CuAl2-type Cr2B: theory against experiment

Lattice constant a: calculated: DFT (PBEsol) 5.083 Å; r2SCAN meta-GGA 5.109 Å | measured: 5.18 Å (CuAl2 type)
Volume: calculated: SevenNet-l3i5 (machine-learned potential) 9.42 Å³/atom; WC 9.177 Å³/atom; DFT-LDA 8.917 Å³/atom; DFT (PBEsol) 9.125 Å³/atom; MACE-MPA-0 (machine-learned potential) 9.406 Å³/atom; revTPSS 9.119 Å³/atom; DFT (PBE) 9.39 Å³/atom; r2SCAN meta-GGA 9.23 Å³/atom; HSE06 hybrid DFT 9.05 Å³/atom; r2SCAN+rVV10 9.184 Å³/atom; rMS-RPBEl 9.241 Å³/atom; optB88-vdW 9.356 Å³/atom; HSE12 8.986 Å³/atom; SevenNet-0 (machine-learned potential) 9.39 Å³/atom | measured: 9.67 Å³/atom (diffraction)
Density: calculated: r2SCAN meta-GGA 6.88 g/cm³; DFT (PBEsol) 6.96 g/cm³; DFT (PBE) 6.77 g/cm³; revTPSS 6.92 g/cm³ | measured: 6.53 g/cm³ (CuAl2 type, theoretical (X-ray) density)